Computed values

Formula, Space group, System, expt., Method, Result
antiferrodistortive SrTiO3, -, -0.75% biaxial strain in the (110) plane, "unstrained SrTiO3 (perovskite, I4/mcm): band gap = 3.26 eV (single crystal, 3 K, optical absorption)", PBEsol, calculated min. direct gap 1.980 eV
HgCr2O4, "I41/amd, No. 141", "-3% biaxial strain in the (100) plane, other dimensions held", -, GW (G0W0 from r2SCAN), calculated min. direct gap 2.215 eV
C4H6N2Te2Ge, "Pmmn, No. 59", -, -, optPBE-vdW, calculated min. direct gap 2.863 eV
HfOCl2, "R3m, No. 160", at 0.5 GPa, -, LDA, calculated min. direct gap 2.710 eV
LaInSeTe, R3m, -, -, DSH, calculated min. direct gap 2.119 eV
Zn2HgSe2Te, "Cm, No. 8", -, -, WC, calculated min. direct gap 0.453 eV
Mg2Cd4Se5S, "P1, No. 1", on the lattice of Mg2Hg4Se5S, -, HSE06, calculated min. direct gap 2.124 eV; hole effective mass (harmonic mean over directions) 0.376 m_0
CsMg4SbBi2, "P4/mmm, No. 123", -, -, LDA, calculated min. direct gap 0.738 eV
HgB2C8N8, "P-3m1, No. 164", at 0.5 GPa, -, HLE16, calculated min. direct gap 5.567 eV
C8H8BrNO2, "P21, No. 4", -, -, HSE06+D3(BJ), calculated min. direct gap 3.584 eV
InGaP2, "P3m1, No. 156", +1.5% biaxial strain in the (0001) plane, "unstrained InGaP2 (alloy, F-43m): band gap = 1.9 eV (295 K)", r²SCAN, calculated min. direct gap 0.884 eV
Hf2ZrSnS8, "P2/m, No. 10", -, -, PBE0, calculated min. direct gap 2.175 eV